First-principles data

corundum-type vanadium(III) oxide [#167] / RPBE / atomic volume: 10 Å3/atom [measured: volume 9.88 Å³/atom (diffraction)]
ThCr2Si2-type LaPd2As2 / LDA / atomic volume: 19 Å3/atom
InVO4 (indium vanadate) [#63] / revPBE+D3 / atomic volume: 14 Å3/atom [measured: volume 13.53 Å³/atom (diffraction)]
A15 Mo3Ga [#223] / AM05 / atomic volume: 15 Å3/atom [measured: volume 15.06 Å³/atom (65 K, diffraction)]
KDP-type ADA / PBE+D3 / atomic volume: 9 Å3/atom [measured: volume 9.53 Å³/atom (diffraction)]
AlB2-type NbB2 [P6/mmm] / LAK / atomic volume: 9 Å3/atom
Cs2ZnGe3Se8 [#19] / PBE / atomic volume: 34 Å3/atom [measured: volume 30.14 Å³/atom (293 K, diffraction)]
alpha-tantalum metal / r²SCANh / atomic volume: 18 Å3/atom [measured: volume 18.06 Å³/atom (diffraction)]
BaMgF4 (barium magnesium fluoride) [#36] / r²SCANh / atomic volume: 14 Å3/atom [measured: volume 14.53 Å³/atom (250 K, diffraction)]
1T-tin(IV) selenide [#164] / optB86b-vdW / atomic volume: 26 Å3/atom [measured: volume 25.64 Å³/atom (diffraction)]
KIn(TeO3)2 [Pnma] / LDA / atomic volume: 15 Å3/atom [measured: volume 16.01 Å³/atom (298 K, diffraction)]
sodium cadmium tin sulfide (Na2CdSnS4) [#5] / PBE+D3 / atomic volume: 26 Å3/atom